Computed values

Formula  Space group  Case  Method  Remark  Result  expt.
HgCd₃S₄  Amm2, no. 38  -  PBEsol  -  heat of formation -0.51 eV per atom  -
RhTe₆Br₃  R3̄c, no. 167  bromine-site sulfur (SBr), 1 in 12  r²SCAN+D3(BJ)  -  lattice constant a 14.74 Å; unit-cell parameter c 9.795 Å; average distance from the impurity site to the 2 nearest atoms 2.496 Å; relative change in volume per atom -0.788 %  -
TiPdZn₂  F4̄3m, no. 216  palladium-site copper (CuPd), 1 in 8  MACE-MPA-0 (machine-learned potential)  -  ΔE_sub 0.87 eV  -
Li9NS3  Pm-3m  -  HSE06  -  lattice constant a 5.464 Å  a = 5.525 Å (powder X-ray diffraction)
Nb₅PdSe₈  Pm, no. 6  middle pair  HSE06  doubtful: it includes the strain energy of another functional's geometry  pair binding energy (negative = bound) 0.334 eV  -
HfTiNbSn  P4mm  -  OFR2  -  density of states within about 0.2 eV of the Fermi energy 0.696 states/eV per atom; average band velocity magnitude at EF 3.707 10⁵ m/s  -
In₄Al₃P₅Sb₂  Cm, no. 8  antimony-site arsenic (AsSb) (next to 3 Al and 1 In), 1 in 4  evGW@r²SCAN  -  theoretical largest gap near EF 1.201 eV; theoretical highest occupied to lowest unoccupied eigenvalue gap 1.201 eV  -
CoV  Pm3̄m, no. 221  (110) surface plane, 10.1 Å film  optB88-vdW  -  magnetic moment 0.60 μ_B/atom  -
Ba₂TaO₄  I4/mmm, no. 139  -  SevenNet-0 (machine-learned potential)  -  bulk modulus B0 80 GPa  -
CsClF6  R-3  (11-20) surface, 7.9 Å film  SevenNet-l3i5 (machine-learned potential)  -  surface energy per unit area 0.00 J m⁻²  -
Cd₅ZnS₄Se₂  Pmm2, no. 25  neutral zinc-on-cadmium antisite (ZnCd) (next to 3 S and 1 Se), 24-atom cell  r2SCAN  -  avg. 1NN radial relaxation around the defect (+ outward, − inward) -0.160 Å; largest atomic shift in the host crystal 0.166 Å  -
Pt₅Cu₄  I4/mmm, no. 139  -  r²SCAN+D3(BJ)-ATM  -  heat of formation -0.11 eV per atom  -
Ca₂CoIn₈  P4/mmm, no. 123  neutral indium self-interstitial (Inᵢ), 33-atom cell  LDA  -  density of states within about 0.4 eV of the Fermi energy 0.512 states/eV per atom  -
Nb₃Cr  C2/m, no. 12  -  PBEsol  -  lattice constant a 5.563 Å; b lattice parameter 8.927 Å; unit-cell parameter c 3.160 Å; volumetric mass density 8.597 g cm⁻³; mean distance to the closest neighbouring atom 2.669 Å; mean bond length at the Nb site for 14-fold coordination 2.933 Å  -
CaZnP  C2/m, no. 12  (100) surface plane, 9.6 Å film  WC  -  theoretical energy gap 0.00 eV  -
Ru4FeGa5  P4/mmm  -  PBEsol  -  magnetic moment 0.13 μ_B/atom  -
NbMoCr₂N₂  P4mm, no. 99  -  r2SCAN  -  density of states within about 0.4 eV of the Fermi energy 0.432 states/eV per atom  -
ZnFePO₅  P1̄, no. 2  neutral iron vacancy (VFe) (site 1 of 2), 32-atom cell  r2SCAN  -  net magnetic moment of the simulation cell (spin only) 4 μB; highest spin moment of any atom 3.279 μB  -
Cd2Zn2SeTe3  C2  -  HSE06  -  theoretical largest gap near EF 1.718 eV; theoretical highest occupied to lowest unoccupied eigenvalue gap 1.718 eV  -
BaHf₃N₄  P6₃/mmc, no. 194  nitrogen-site chlorine (ClN) (3-fold site), 1 in 24  HSE06  doubtful: it includes the strain energy of another functional's geometry  ΔE_sub 1.97 eV  -
NiSn₃  P6₃/m, no. 176  -  PET-OMat-S (machine-learned potential)  -  heat of formation -0.03 eV per atom  -
A15 V₃Pt  Pm3̄n, no. 223  platinum-site tin (Sn_Pt), 1 in 8  r2SCAN  -  ΔE_sub 1.52 eV  -
GaAlBi₂  R3m, no. 160  (112̄0) surface plane, 11.2 Å film  N12  doubtful: the gap is so narrow that the bands may be crossed or inverted  theoretical direct band gap 0.083 eV  -
Sc₂ZrZn  P4/mmm, no. 123  -  SevenNet-l3i5 (machine-learned potential)  -  bulk modulus B0 63 GPa  -